crystal	space group	system	method	result	experimental value
Mg3P2 (magnesium phosphide)	#224	-	PBE+D3	volume per atom 22 Å3/atom	volume = 20.75 Å³/atom (diffraction)
In2AlPSb2	Cm	-	PW91	calculated smallest direct gap 0.278 eV	-
L12 ScPt3	Pm-3m	-	AM05	bulk elastic modulus 227 GPa	-
Heusler Co2MnGa	Fm-3m	-	PET-OMat-S (machine-learned potential)	bulk elastic modulus 198 GPa	-
ZrTaNb2N4	#123	-	SevenNet-0 (machine-learned potential)	isotropic shear modulus μ (Hill approximation) 44.71 GPa; Young's modulus (Voigt–Reuss–Hill average) 127.2 GPa; elastic constant C11 393.7 GPa; elastic constant C12 284.9 GPa; elastic constant C13 199.1 GPa; elastic constant C33 330.7 GPa	-
PtNiGeSi	#99	+4.5% biaxial strain in the (010) plane	DFT (PBE)	electronic density of states near the Fermi level (within about 0.2 eV) 0.317 states/eV per atom; E_strained − E_unstrained 22.04 meV/atom; average in-plane stress (tensile positive) 5.596 GPa	-
BiPb	#166	-	LDA (VWN)	calculated Eg 0.0 eV	-
spinel cadmium chromium sulfide	-	-	HSEsol	maximum site-projected spin moment 2.821 μ_B	ordered moment = 3 μB (normal cubic spinel, single crystal, for Cr, 2 K, SQUID magnetometry)
hcp lutetium	-	-	DFT (PBEsol)	volume per atom 28 Å3/atom	volume = 29.50 Å³/atom (diffraction)
cubic perovskite KPbCl3	-	-	DFT (PBEsol)	elastic constant C44 3.19 GPa; Hill-averaged Poisson ratio 0.344; vL (polycrystal) 3.321 km/s; transverse elastic wave velocity in the polycrystal 1.617 km/s; Debye temperature ΘD from the average sound velocity 165.4 K	-
ZnHgS2	P3m1	on the lattice of CdHgS2	DFT (PBE)	mean nearest-neighbour distance 2.512 Å; average Zn-site bond length (4 nearest neighbors) 2.520 Å	-
MgZnSSe	#25	-	DFT (PBE)	formation enthalpy -1.0 eV per atom	-